Computed values

| compound | symmetry | system | functional | remark | result | lab value |
|---|---|---|---|---|---|---|
| LiCa5Hg5Sn | Imm2 | at the lattice parameters of LiCa5Zn5Sn | GAM | - | electronic DOS in a window of about ±0.4 eV centered on the Fermi energy 0.517 states/eV per atom | - |
| Fe10Si | C2/m | NSP calculation | DFT (LDA) | doubtful: the cells may differ in a second way, such as a distortion that only some of them made, so their differences needn't come from the stated change | electronic DOS in a window of about ±0.4 eV centered on the Fermi energy 1.452 states/eV per atom | - |
| TaSn3S8 | P-3m1 | -1% biaxial strain in the (0001) plane | HSE06+D3(BJ) | - | electronic DOS in a window of about ±0.4 eV centered on the Fermi energy 0.122 states/eV per atom | - |
| CrAu4 | I4/m | parallel spins | AM05+SOC | - | electronic DOS in a window of about ±0.4 eV centered on the Fermi energy 0.630 states/eV per atom; largest on-site spin moment 3.431 Bohr magnetons; largest orbital moment magnitude on any atom 0.036 Bohr magnetons | CrAu4 (Au4X structure, I4/m): ordered moment = 3.2 μB (for Cr, literature magnetic measurement) |
| Nb2Sn3Ge | Fdd2 | +2.4% uniaxial deformation along [001] | BEEF-vdW | - | electronic DOS in a window of about ±0.4 eV centered on the Fermi energy 0.538 states/eV per atom | - |
| Hf4ZrMn5 | P4/mmm | NSP calculation | v2-sregTM | - | electronic DOS in a window of about ±0.4 eV centered on the Fermi energy 1.496 states/eV per atom | - |
| Ta3Nb2Fe | Cmmm | ferromagnetic | DFT-PBEsol | - | electronic DOS in a window of about ±0.4 eV centered on the Fermi energy 0.942 states/eV per atom; degree of spin polarisation around E_F 3.30 %; G_Hill 56.78 GPa; modulus of elasticity (Hill average) 156.1 GPa; largest on-site spin moment 0.426 Bohr magnetons; polycrystalline Poisson's ratio ν (Hill average) 0.374 | - |
| CoRuFe16 | C2/m | - | hybrid DFT (HSE06) | - | electronic DOS in a window of about ±0.4 eV centered on the Fermi energy 0.904 states/eV per atom | - |